First-principles data

## WCo2Pt (I-4m2), (100) surface, 9.1 Å film
HSE06 results
remark: doubtful: it includes the strain energy of another functional's geometry
surface energy: 2.55 J m-2

## CsKO8Br2 (R-3m)
PBEsol results
volume per atom: 18.6 A^3/atom

## MnFe3CoPd2Ni (C2/m, #12)
HISS results
calculated band gap: 0.00 eV

## V2TiGa2 (P4/mbm)
PET-MAD-S 1.6 (machine-learned potential) results
volume per atom: 14.6 A^3/atom

## TiMoSi4 (C2/m, #12), (001) face, 7.1 Å slab
r2SCAN+SOC results
remark: doubtful: it includes the strain energy of another functional's geometry
surface energy: 1.34 J m-2

## Ca2AgCu4As3 (C222, #21)
HSE03 results
density of states within about 0.4 eV of the Fermi energy: 0.238 states/eV per atom

## NbFeP (Pnma)
LDA results
remark: doubtful: it includes the strain energy of another functional's geometry
formation energy: -1.06 eV/atom

## CaCu2Si (R-3m, #166), (10-10) face, 7.1 Å slab
r2SCAN+rVV10 results
calculated band gap: 0.00 eV

## Co2Hf3Si4 (C2/m, #12), (110) face, 14.2 Å slab
r2SCAN results
density of states within about 0.2 eV of the Fermi energy: 0.584 states/eV per atom

## Sn2Ge6Se7Te (Pm, #6)
rVV10 results
calculated largest Eg near the Fermi energy: 0.641 eV
calculated HOMO-LUMO energy gap ΔEHL: 0.641 eV

## Cs2AuBi (Cmcm, #63), neutral missing bismuth atom, supercell of 32 atoms
TPSSh results
calculated largest Eg near the Fermi energy: 0.940 eV
maximum site-projected spin moment: 0.028 μ_B

## Ca4PBr5 (C2/m, #12), germanium on the phosphorus site, 1 out of 4
HSE06 results
substitution energy E_sub: 2.83 eV

## Ca5Al4 (C2/m), Si substituting for Al (next to 1 Al), 1 in 16
SG4 results
density of states within about 0.4 eV of the Fermi energy: 0.717 states/eV per atom

## VHfNbC3 (P3m1, #156)
r2SCAN results
a: 3.147 angstrom
length of lattice vector c: 7.600 angstrom

## HfTaVC2 (R3m, #160), (11-20) face, 7.8 Å slab
r2SCAN results
surface energy: 3.21 J m-2

## Sc4TiO4Se4 (C2/m), (100) surface, 19.7 Å film
HSE12s results
remark: doubtful
calculated band gap: 0.25 eV

## HfRuSi (Pnma), (010) surface, 6.1 Å film
r2SCAN+SOC results
WF: 4.46 eV

## Hf6AlInP2 (Amm2, #38)
r2SCAN+SOC results
density of states within about 0.4 eV of the Fermi energy: 0.605 states/eV per atom

## MgLaSn (P4/nmm), (100) surface, 9.2 Å film
optB88-vdW results
density of states within about 0.2 eV of the Fermi energy: 0.977 states/eV per atom

## Ag2SnTe3 (Cmc21)
HISS results
calculated band gap: 0.96 eV
experiment: Ag2SnTe3 (phase not stated): band gap = 0.08 eV (thermal gap, transport)

## PdSnSe3 (P2_1/m, #11)
rVV10 results
density of states within about 0.2 eV of the Fermi energy: 0.405 states/eV per atom
Voigt–Reuss–Hill shear modulus: 12.75 GPa
aggregate Young's modulus Y (VRH): 34.70 GPa
Poisson's ratio (Voigt–Reuss–Hill average): 0.361

## Nb3VMo2Si4 (Amm2)
HSE06 results
density of states within about 0.4 eV of the Fermi energy: 0.460 states/eV per atom
enthalpy of mixing ΔH_mix from the P4/mbm end members Nb2MoSi2 and V2MoSi2: 15.28 meV/atom

## K2CdSnS4 (I-4, #82), (100) face, 7.2 Å slab
PBEsol results
surface energy: 0.23 J m-2

## Ba2CaWO6 (C2/m, #12), (010) face, 11.8 Å slab
SG4 results
calculated band gap: 2.84 eV
experiment: bulk Ba2CaWO6 (I4/m): band gap = 3.6 eV (powder, diffuse reflectance)

## CaY2Pd (P4/mmm, #123), (110) face, 10.0 Å slab
r2SCAN results
WF: 2.95 eV

## FeSi2 (Cmce), Ir substituting for Si (site 2 of 2), 1 in 16
BEEF-vdW results
net spin magnetisation per cell: 0.999 μ_B
maximum site-projected spin moment: 0.567 μ_B

## LaPd6Si4 (P-6m2, #187)
HSE12s results
density of states within about 0.4 eV of the Fermi energy: 0.375 states/eV per atom

## AgInTe2 (I-42d), S substituting for Te, 1 in 16
PBEsol results
substitution energy E_sub: -0.26 eV

## RuAuZn2 (P4/mmm, #123), neutral antisite ruthenium on the gold sublattice, supercell size: 32 atoms, reference: pure elements
HSE06 results
remark: doubtful: it includes the strain energy of another functional's geometry
E_f: 2.23 eV

## KNaSrCaBr6 (R3, #146)
PET-OMAD-S (machine-learned potential) results
elastic stiffness constant C44: 8.99 GPa
ω_max(Γ) of the simulation cell: 186.6 cm⁻¹
enthalpy of mixing ΔH_mix from the R3 end members KNaSr2Br6 and KNaCa2Br6: 2.453 meV/atom
Poisson's ratio (Voigt–Reuss–Hill average): 0.351
speed of sound (longitudinal, polycrystalline): 2.972 km/s
polycrystalline shear wave velocity: 1.425 km/s

## PtInF6 (C2/m, #12)
vdW-DF results
density of states within about 0.4 eV of the Fermi energy: 0.343 states/eV per atom

## TiAu4Zn3 (P4/mmm, #123), cadmium on the gold site, 1 out of 16
r2SCAN results
a: 4.382 angstrom
length of lattice vector c: 6.705 angstrom
⟨d⟩ from the doped site to its 8 NNs: 2.855 angstrom
ΔV_atom/V_atom: 0.603 %